Simulation summary

tetragonal Cd2ZnBeTe4 (space group I-4) was studied in HSE06+D3, where its V/N equals 28 A^3/atom.
In the lab, FeNi2 (alloy, Fm-3m) shows a saturation moment per atom of 1.444 μB (2 K, SQUID). Within r2SCAN, FeNi2 (space group Immm) is found to have a net spin moment of 1.4 μB per atom.
monoclinic Cd2SnGeN4 (space group Pc) was studied in r2SCAN+rVV10, where its theoretical density equals 6.89 g/cm³, its formation energy with respect to competing phases equals 41 meV/atom and its E_coh per atom equals 3.70 eV/atom.
In the lab, Ni2VSn (Fm-3m) shows a volume of 13.74 Å³/atom (diffraction). Within r2SCAN, tetragonal Ni2VSn (space group I4/mmm) is found to have a V/N of 16 A^3/atom.
tetragonal Tl2Ag2TiTe4 (space group P42/mcm) was studied in r2SCAN+rVV10, where its calculated bandgap equals 0.5 eV.
Within r2SCAN, triclinic Mo7Se8 (space group P-1) is found to have a theoretical density of 6.85 g/cm³, a formation energy with respect to competing phases of 50 meV/atom, an E_coh per atom of 4.52 eV/atom and a DOS at the Fermi level of 0.24 per eV per atom.
In experiments on In3GaAs4 (alloy, F-43m), the band gap is 0.57 eV (13 K, photoluminescence). Within HSE06, famatinite-type In3GaAs4 (space group I-42m) is found to have a calculated direct gap Eg^dir of 0.53 eV and a calculated band-gap energy (incl. SOC) of 0.40 eV.
Within r2SCAN+rVV10, monoclinic InVTe2O8 (space group P21/c) is found to have a G-modulus of 33 GPa and a modulus of elasticity of 81 GPa.
orthorhombic CaCoC2 (space group Amm2) (double counting: fixed, kelvin: 600) was studied in r2SCAN+DMFT at 600 K with a fixed double counting, where its magnetic-ion share of the DMFT DOS at the gap edge where that share is smaller (0 if gapless or if a wide band sets the gap) equals 0.00 %.
Within r2SCAN, tetragonal BaNi2As2 (space group I4/mmm) is found to have a theoretical density of 6.68 g/cm³, an E_coh per atom of 4.16 eV/atom and a DOS at the Fermi level of 0.696 per eV per atom.
Within r2SCAN, Zn4BeS5 (space group I-4m2) is found to have a K0 of 82 GPa.
A (011)-oriented surface of triclinic Sc2HfGe4Se9 (space group P-1) was studied in r2SCAN+rVV10, where its ionization potential equals 5.2 eV.
tetragonal HfOs2Al2 (space group I4/mmm) was studied in r2SCAN, where its net spin moment equals 0.0 μB per atom.
orthorhombic CuTcO4 (space group Cmcm) was studied in r2SCAN, where its weighted surface energy γ̄ (Wulff shape) equals 0.28 J m⁻², its fraction of the Wulff shape covered by the predominant {hkl} family equals 47 %, its particle flatness (Wulff model) equals 1.1, its elongation of the equilibrium crystal habit equals 1.16, its sphericity of the equilibrium crystal shape equals 0.93 and its E_form (5 nm NP) equals -1.258 eV/atom.
As measured, CuNbO3 (C2/m) has a smallest direct gap of 2.09 eV (powder, diffuse reflectance). CuNbO3 (space group C2/m) was studied in r2SCAN+U+rVV10, where its calculated direct gap Eg^dir equals 1.75 eV.
monoclinic AlMoO3 (space group P21/m) was studied in r2SCAN+U, where its calculated bandgap equals 3.4 eV.
Within the study of a defect (r2SCAN+rVV10, against HSE06's band edges), the point defect Sb_Te in rhombohedral HgCd4Te5 (space group R3m) is found to have an E_f(defect) at EF = (EV + EC)/2 for the most favorable chemical potentials of 0.76 eV.
Within r2SCAN, Li11B12C12 (space group P-31m) is found to have an E_f of -0.4 eV/atom.
A (110)-oriented surface of cubic AgReO3 (space group Pn-3) was studied in r2SCAN (remark: perhaps lowered by a distortion), where its E_surf equals 0.7 J m⁻².
A (001)-oriented surface of monoclinic AgPd7O12 (space group P2/m) was studied in RPBE, where its RPBE molecular adsorption energy of H2O equals -0.09 eV.
A (0001)-oriented surface of trigonal YAlSiTe (space group P-3m1) was studied in r2SCAN+rVV10, where its E_surf equals 0.2 J m⁻².
Within r2SCAN+rVV10, TlSe-type InGaSe2 is found to have a net spin moment of 0.0 μB per atom.
Measurements on Cu4O3 (I41/amd) find a volume of 12.09 Å³/atom (diffraction). Within r2SCAN, paramelaconite (Cu4O3) is found to have a V/N of 12 A^3/atom.
Within HSE06, Ho2Ac(OH)9 (space group P63/m) is found to have a theoretical density of 5.95 g/cm³.